Computed values

intermetallic Nb₃MoW (No. 63) | PET-OMAD-S (machine-learned potential) | shear modulus (Hill average) 54.81 GPa | Young's modulus (Hill average) 150.2 GPa | highest zone-centre vibration of the computed cell 228.6 cm⁻¹ | energy of mixing from Nb3Mo2 and Nb3W2 in the I4/mmm structure -0.027 meV/atom | Poisson's ratio (Hill average) 0.370 | longitudinal speed of sound in a polycrystal 4.887 km/s
Y₂GaSi₂ (yttrium gallium silicide) (No. 127) | PBEsol (remark: without LO-TO splitting) | highest zone-center phonon 421 cm⁻¹
BaAg₂SiS₂Te₂ (No. 5) | r2SCAN | formation energy -0.84 eV per atom
PdPtNi₂GeSi (No. 99), -2.4% uniaxial strain along [110] | SG4 | volume 12.7 Å³ per atom
silver aluminum disulfide (No. 166) | HSE06 | volume 19.8 Å³ per atom; vs measured: AgAlS2 (P3m1): volume = 18.14 Å³/atom (diffraction)
ZnSnSe3 (R-3) | r2SCAN (remark: without LO-TO splitting) | highest zone-center phonon 244 cm⁻¹
Cs₃BrCl₂ (No. 63) | r2SCAN | static dielectric constant 5.5
Al₂B (aluminum boride) (No. 194), on the lattice of Al2C | r2SCAN+D3(BJ) | computed band gap 0.00 eV